Simulation summary

When BaC8 (space group No. 70) is calculated with DFT (PBE), the electronic DOS in a window of about ±0.4 eV centered on the Fermi energy is 0.188 states/eV per atom.
When HfTiW2Mo2 (space group No. 44) (ε_biax = -2% in the (001) plane) is calculated with SevenNet-l3i5 (machine-learned potential), the average volume per atom is 17.6 Å^3/atom.
We ran r2SCAN meta-GGA on NaMgAlS3 (space group No. 15) and found that its calculated bandgap is 2.86 eV.
We ran DFT (PBEsol) on Y3TaO7 (space group No. 63) and found that its unit-cell parameter a is 7.358 Å, its b is 10.43 Å, its cell length c is 7.437 Å, its theoretical density is 6.511 g/cm^3, its average distance from each atom to its closest neighbor is 2.086 Å and its minimum first-shell coordination distance d_min of O is 1.973 Å.
When Ga2CS (space group No. 160) (ε_[0001] = -1%, uniaxial) is calculated with DFT (PBE), the average volume per atom is 16.5 Å^3/atom.
We ran DFT (PBEsol) on Sn2GeSiO8 (space group No. 5) and found that its calculated bandgap is 2.63 eV.
When Ga2NP (space group No. 156) (ε_biax = -3.6% in the (0001) plane) is calculated with DFT (PBEsol), the average volume per atom is 14.7 Å^3/atom.
When Ga2Al3P2As3 (space group R3m) (+1% uniaxial strain along [1-100]) is calculated with DFT (PBEsol), the harmonic average of the effective mass of holes over crystal directions is 0.218 m0, the elastic strain energy is 0.747 meV per atom and the applied uniaxial stress (σ > 0 for tension) is 1.153 GPa.
We ran DFT (PBEsol) on La2Al3In (space group No. 25) (ε_biax = -2% in the (001) plane) and found that its average volume per atom is 23.7 Å^3/atom.
We ran GFN1-xTB (tight binding) on 27R-SiC (ε_biax = -1.2% in the (0001) plane) and found that its me* is 0.56 m0. In the lab, unstrained SiC (phase not stated) shows an electron mass of 0.6 m_e (mean value).
When Hf3CN2 (space group No. 12) (ε_biax = -2% in the (001) plane) is calculated with PET-MAD-S 1.6 (machine-learned potential), the average volume per atom is 11.6 Å^3/atom.
We ran r2SCAN+rVV10 on AuO2 (space group No. 69) (ε_biax = -3% in the (001) plane) and found that its calculated bandgap is 0.00 eV.
We ran mBJ on Hg3S2Se (space group No. 146) and found that its me* is 0.06 m0.
We ran DFT (PBE) on 2D layered Cs3Sb2I9 (ε_biax = +0.8% in the (0001) plane) and found that its average volume per atom is 49.9 Å^3/atom. As measured, unstrained Cs3Sb2I9 (P-3m1) has a volume of 45.73 Å³/atom (diffraction).
We ran DFT (PBEsol) on Zr3CN (space group No. 161) and found that its electronic DOS in a window of about ±0.2 eV centered on the Fermi energy is 0.776 states/eV per atom.
When a two-dimensional crystal of WMoS4 (biaxially strained in plane by +0.5%) is calculated with MACE-MPA-0+D3(BJ) (machine-learned potential), the wavenumber of the lowest-lying optical phonon at the Brillouin zone centre (negative if imaginary) is 129.5 cm⁻¹.
We ran DFT (PBE) on RuCoSn2 (space group No. 4) (ε_biax = -1% in the (010) plane) and found that its unit-cell parameter a is 5.070 Å, its b is 5.195 Å, its cell length c is 5.093 Å, its theoretical density is 9.841 g/cm^3, its average distance from each atom to its closest neighbor is 2.626 Å and its minimum first-shell coordination distance d_min of Ru is 2.636 Å.
When GaAl2P3 (space group No. 156) (with the lattice vectors of GaAl2As3) is calculated with DFT (PBE), the calculated bandgap is 1.27 eV.
When Fe3Si (space group No. 223) is calculated with DFT (PBEsol), the average volume per atom is 11.0 Å^3/atom. As measured, Fe3Si (Fm-3m) has a volume of 11.24 Å³/atom (diffraction).
When NiSi2 (space group No. 139) is calculated with AM05, the formation enthalpy is -0.12 eV per atom. In experiments on NiSi2 (Fm-3m), the formation enthalpy is -86.5 kJ/mol (298 K).
We ran DFT (PBE) on B4Sb2AsP (space group No. 111) and found that its theoretical density is 5.273 g/cm^3, its average distance from each atom to its closest neighbor is 2.096 Å, its unit-cell parameter a is 4.968 Å, its cell length c is 5.010 Å and its average B-site bond length (4 nearest neighbors) is 2.161 Å.
When Ti3Nb3Al2C4 (space group No. 164) is calculated with SevenNet-l3i5 (machine-learned potential) (remark: without LO-TO splitting), the maximum zone-center phonon frequency (no LO-TO splitting) is 680 cm⁻¹.
When HfZrW2S8 (space group No. 12) is calculated with r2SCAN meta-GGA, the formation enthalpy is -1.12 eV per atom.
We ran PET-OMat-S (machine-learned potential) on a two-dimensional crystal of GeBiSbTe4 (-1% in-plane uniaxial strain perpendicular to the shortest lattice vector) and found that its elastic strain energy is 0.324 meV per atom and its 2D uniaxial stress σ (positive in tension) is -0.478 N/m.